Calculated properties

crystal & symmetry & system & theory & remark & result & experiment \\
\hline
In$_{5}$Ga$_{2}$AlSb$_{8}$ & Amm2 & substitutional silicon impurity at the gallium site, 1 of 4 replaced & optB88-vdW & doubtful: it includes the strain energy of another functional's geometry & ΔE$_{sub}$ 1.10 eV & - \\
PtNiGe$_{2}$ & Pmc2$_{1}$ & (010) face, t$_{film}$ = 12.1 Å & DFT (PBE) & - & electronic density of states near the Fermi level (within about 0.2 eV) 0.526 states/eV per atom & - \\
SnSiO$_{4}$ & P2$_{1}$/c & (010) face, t$_{film}$ = 4.6 Å & DFT (PBEsol) & - & average nearest-neighbor distance 1.767 angstrom; height difference between the highest and lowest nuclei in the film 4.190 angstrom; shortest interatomic distance 1.696 angstrom & - \\
nickel thiogallate & P$\bar{3}$m1 & 2D sheet, 2L & r2SCAN+D3(BJ) & not the ground state & cleavage energy E$_{cl}$ 0.29 J/m^2 & - \\
yttrium monoaluminate & R$\bar{3}$c & (11$\bar{2}$0) face, t$_{film}$ = 7.9 Å & DFT (PBEsol) & - & calculated energy band gap 3.99 eV & - \\
luzonite-type InGa$_{3}$As$_{4}$ & - & substitutional silicon impurity at the arsenic site, 12.5% Si substitution & DFT (r2SCAN) & - & unit cell dimension a 5.770 angstrom; average distance from the impurity site to the 4 nearest atoms 2.436 angstrom; relative change in mean atomic volume -0.456 % & - \\
WMoTe$_{4}$ & Cm & 2D sheet, 2L & r2SCAN+D3(BJ) & doubtful & electron affinity (EA) 3.84 eV & - \\
α-cristobalite SiO2 & P41212 & (001) surface, 21.1 Å film & PBE+D3(BJ) & - & ionization potential 8.09 eV & SiO2 (amorphous): ionisation energy = 9.4 eV \\
gallium sesquioxide & R$\bar{3}$ & (11$\bar{2}$0) face, t$_{film}$ = 7.6 Å & RPBE & doubtful: it includes the strain energy of another functional's geometry & E$_{surf}$ 0.91 J/m^2 & - \\
germanium carbide & P3m1 & neutral germanium-site vacancy (site 3 of 5), 30-atom simulation cell & DFT (PBEsol) & doubtful: the moment doesn't fit the electron count, so bands are partly filled on this k-mesh & calculated largest spacing between adjacent energy levels near the Fermi level 1.040 eV; calculated HOMO-LUMO energy gap ΔE$_{HL}$ 0.000 eV & - \\
Ag & Fm-3m & (001) surface, 8.1 Å film & DFT (r2SCAN) & - & electronic density of states near the Fermi level (within about 0.2 eV) 0.265 states/eV per atom & - \\
C3Si & R3m & (11-20) surface, 7.1 Å film & PW91 & - & work function 4.95 eV & - \\
ZrN & P63/mmc & - & PET-OMAD-S (machine-learned potential) & - & average volume per atom 12.3 A^3/atom & ZrN (Fm-3m): volume = 11.99 Å³/atom (diffraction) \\
AlB$_{2}$N$_{3}$ & Cm & (010) face, t$_{film}$ = 4.0 Å & PET-MAD-S 1.6 (machine-learned potential) & - & E$_{surf}$ 2.22 J/m^2 & - \\
TaNbO$_{5}$ & Amm2 & - & SevenNet-l3i5 (machine-learned potential) & - & enthalpy of formation -2.68 eV per atom & - \\
Ga$_{2}$AlAs$_{3}$ & Imm2 & (100) face, t$_{film}$ = 4.0 Å & HSE06@PBE & - & electron affinity (EA) 3.37 eV & - \\